DFT results

At the HSE level, InAlBi2 (space group I-42d) shows a volume of 35.0 Å³/atom.

At the GLLB-SC level, CaZnSi2N4 (space group I-4) shows a calculated Eg of 4.42 eV.

At the vdW-DF3-opt2 level, In5As4Sb (space group I-4m2) shows a volume of 30.2 Å³/atom.

According to r2SCAN+rVV10, Sc2AgGa3 (space group P3m1) has a volume of 18.2 Å³/atom.

At the rev-vdW-DF2 level, Zr2TaRu6Al3 (space group Cmmm) (on the lattice of Zr2TaRu6In3) shows a density of states within about 0.4 eV of the Fermi energy of 0.512 states/eV per atom.

According to HSE, NaCaLuH6 (space group P-6) has a calculated direct gap Eg,dir of 4.777 eV.

At the PET-OMAD-S (machine-learned potential) level, Rb3TeF (space group Pm-3m) (+2% biaxial strain in the (001) plane) shows a volume of 33.8 Å³/atom.

According to HSE03, Hf2Nb3V3S12 (space group P1) (remark: doubtful) has a directional harmonic mean hole mass ⟨1/mh*⟩⁻¹ of 3.742 m0.

According to mBEEF, thortveitite-type Ca2As2O7 (space group C2/m) has a formation enthalpy of -2.37 eV/atom.

According to HSE, NiSi (space group P4/nmm) has a volume of 11.3 Å³/atom. Experimentally, NiSi (Pnma) has a volume of 12.15 Å³/atom (diffraction).

At the HSE level, HfTiB4 (space group Pmmm) shows a bulk modulus of 264 GPa.

At the GGA-PBEsol level, FeB-type MnB (space group Pnma) (+2% biaxial strain in the (100) plane, other dimensions held) (remark: without LO-TO splitting) shows a highest Γ-point phonon frequency of 728 cm⁻¹.

According to r²SCAN, NaGeSb (space group P63mc) (-1% biaxial strain in the (0001) plane) has an a-axis lattice constant of 4.007 angstrom, a lattice parameter c of 11.86 angstrom, a D_calc of 4.377 g cm⁻³, an average nearest-neighbor distance of 2.839 angstrom, a shortest Ge–neighbor distance in the first coordination shell of 2.686 angstrom and a longest Ge bond length in the first coordination shell of 2.686 angstrom.

According to OFR2, ReRhCoSi (space group F-43m) has a formation enthalpy of 0.19 eV/atom.

According to RPA@r2SCAN, rock-salt GaN (space group Fm-3m) has a relative energy vs. the wurtzite polymorph of 469.6 meV per atom.

According to HSE, zinc-blende ZnSe (+1.12% shear strain between [110] and [001]) has a calculated direct gap Eg,dir of 2.401 eV. As measured, unstrained ZnSe (sphalerite, F-43m) has a band gap of 2.58 eV (at Γ).

According to PET-OMat-S (machine-learned potential), CaAuGe (space group P-6m2) (remark: without LO-TO splitting) has a highest Γ-point phonon frequency of 188 cm⁻¹.

At the HSE level, V2AlC MAX phase (space group P63/mmc) (-1.5% biaxial strain in the (11-20) plane) shows a volume of 11.4 Å³/atom.

At the PET-MAD-S 1.6 (machine-learned potential) level, Hf2Ti3MoN6 (space group P-3m1) (remark: without LO-TO splitting) shows a highest Γ-point phonon frequency of 570 cm⁻¹.

At the HSE level, LaAuO2 (space group R-3m) (+1.5% biaxial strain in the (0001) plane) shows a volume of 19.7 Å³/atom.

According to HSE12, Hg7Se6Te (space group R3m) (at 0.5 GPa) has a calculated Eg of 0.00 eV.

At the PBEsol+DMFT level, Co2FeAl (space group Fm-3m) (-3.6% uniaxial strain along [001]) shows a largest local d moment surviving at long times in the paramagnet of 2.507 μ_B and an instantaneous d-shell moment (maximum over sites) of 2.733 μ_B.

According to GGA-PBEsol, W (space group Pm-3n) has a wavenumber of the lowest-lying optical phonon at the Brillouin zone centre (negative if imaginary) of 100.0 cm⁻¹.

According to GFN1-xTB (tight binding), MgTi2O4 (space group Fd-3m) (+2% biaxial strain in the (110) plane) has a wavenumber of the lowest-lying optical phonon at the Brillouin zone centre (negative if imaginary) of 40.12 cm⁻¹.